Within revPBE, trigonal GeSi3O8 in #143 is found to have a calculated band gap of 4.96 eV.
LiScS2 in R-3m was studied in DFT (r2SCAN), where its volume equals 17.9 Å³/atom.
rhombohedral ScGa2AlO6 in #148 (R-3-type order, 100% pairs of dissimilar atoms) was studied in DFT (PBEsol) (remark: doubtful), where its hole mass (harmonic mean over directions) equals 2.117 m_e.
Within DFT (r2SCAN), orthorhombic ZrSi2O6 in #21 (under 3 GPa) is found to have a calculated band gap of 5.62 eV.
Within DFT (PBEsol), monoclinic Zn2GeSiN4 in #7 is found to have a mean electron effective mass of 0.26 m_e.
Within DFT (PBE), cubic NiV2 in #225 is found to have a lowest optical phonon at the zone centre (negative if imaginary) of 218.0 cm⁻¹.
monoclinic Mg2ZnCl6 in #12 was studied in PBE+D3(BJ), where its shortest distance from Cl to its first shell of neighbours equals 2.474 Å and its longest distance from Cl to its first shell of neighbours equals 2.497 Å.
Measurements on Sc3InB (Pm-3m) find a volume of 18.96 Å³/atom (diffraction). Within PET-OMat-S (machine-learned potential), perovskite-type Sc3InB is found to have a volume of 20.6 Å³/atom.